Computed values

formula, space group, system, observed, functional, remark, static permittivity
2H delafossite YCuO2, -, at 9 GPa, -, GGA-PBE, -, 10.1
GaBP2, #115, on the lattice of AlBP2, -, GGA-PBE, doubtful, 12.0
4H-SiC, P63mc, -3% biaxial strain in the (0001) plane, "unstrained SiC (4H, P63mc): static permittivity = 9.66 (300 K)", GGA-PBE, -, 10.3
CaZn3O4, #38, -, -, GGA-PBE, doubtful, 9.7
LaSc2S4Br, #123, +4.5% shear strain between [001] and [100], -, r²SCAN, doubtful, 14.2
CaF2 (calcium fluoride), #225, +4.5% shear strain between [001] and [110], "CaF2 (Fm-3m): static permittivity = 6.8 (at 300 K, by the method of substitution, on single crystals)", GGA-PBEsol, -, 8.1
Al3PAs2, P3m1, -, -, r²SCAN, -, 10.0
GdFeO3-type barium zirconium sulfide, -, -, "static permittivity = 80 (distorted perovskite (GdFeO3 type), single crystal, impedance spectroscopy)", GGA-PBEsol, doubtful, 27.4
WN2 (tungsten dinitride), #227, +3% uniaxial strain along [001], -, GGA-PBE, doubtful, 32.2
GaN (gallium nitride), -, +5.4% shear strain between [0001] and [11-20], "unstrained GaN (2H, P63mc): static permittivity = 8.9", GGA-PBE, -, 11.0
HfZrO4, I-4m2, -, "Hf0.5Zr0.5O2 (alloy, mixed orthorhombic/tetragonal): static permittivity = 36 (298 K, 10 nm ALD film, oxygen-rich (10 s ozone dose), 1 kHz, zero bias, small-signal capacitance)", GGA-PBE, -, 15.0
sinoite (disilicon dinitride oxide), -, "+3% biaxial strain in the (100) plane, other dimensions held", "unstrained Si2N2O (orthorhombic, Cmc21): static permittivity = 6.1 (ceramic, sintered with Li2O additive)", GGA-PBEsol, -, 6.4
Ga2CS, #156, on the lattice of Al2CS, -, LDA, -, 12.3
SnS, Pnma, -, "static permittivity = 32 (orthorhombic, distorted NaCl)", GGA-PBEsol, doubtful, 45.4
BAl3P2As2, #25, -, -, GGA-PBE, doubtful, 11.7
BaTiO3 (barium titanate), #221, on the lattice of SrTiO3, "unstrained BaTiO3 (cubic, Pm-3m): static permittivity = 1610 (448 K, at 1 MHz)", GGA-PBEsol, doubtful, 274.4